Calculated properties

Calculations on Ag<sub>5</sub>Pb<sub>2</sub>O<sub>6</sub> (space group C2/m) with r2SCAN yield a mean atomic volume of 15.7 Å3/atom. Experiment gives Ag5Pb2O6 (P-31m) a volume of 15.03 Å³/atom (diffraction). Calculations on Rb<sub>2</sub>Ag<sub>2</sub>GeS<sub>4</sub> (space group Fddd) with r2SCAN+rVV10 yield a mean atomic volume of 25.8 Å3/atom. Experiment gives Rb2Ag2GeS4 (C2/c) a volume of 26.06 Å³/atom (diffraction). Calculations on NaTlSe<sub>2</sub> (space group R-3m) with r2SCAN yield a mean atomic volume of 25.4 Å3/atom. Calculations on Na<sub>2</sub>SiN<sub>2</sub> (space group P4<sub>2</sub>/mcm) with HSE06 yield a mean atomic volume of 12.7 Å3/atom.